Computed values

Task: estimate the r2SCAN result for GaAlSb2 (space group P-4m2).
Answer: mean atomic volume 29.2 Å3/atom

Q: What does PBEsol give for AlLa2I3 (space group P-3m1, trigonal)?
A: The mean atomic volume is 36.5 Å3/atom.

Q: What does r2SCAN give for Cu4Zn3Si (space group R-3m)?
A: The mean atomic volume is 12.3 Å3/atom.

Q: What does r2SCAN give for FeB4 (space group P42/nmc, tetragonal)?
A: The mean atomic volume is 6.7 Å3/atom.
Measurements on FeB4 (Pnnm) find a volume of 7.28 Å³/atom (diffraction).

Task: estimate the PBEsol result for VBO4 (space group I-4).
Answer: mean atomic volume 15.0 Å3/atom

Q: What does r2SCAN give for NbGe (space group Cmcm, orthorhombic)?
A: The mean atomic volume is 16.7 Å3/atom.

Task: estimate the r2SCAN+rVV10 result for In4SnP4F24Cl2 (space group C2, monoclinic).
Answer: mean atomic volume 16.9 Å3/atom

Task: estimate the HSE06 result for Mg3Pb2Ca2Tl2Ge4S16 (space group I-42d, tetragonal).
Answer: mean atomic volume 24.2 Å3/atom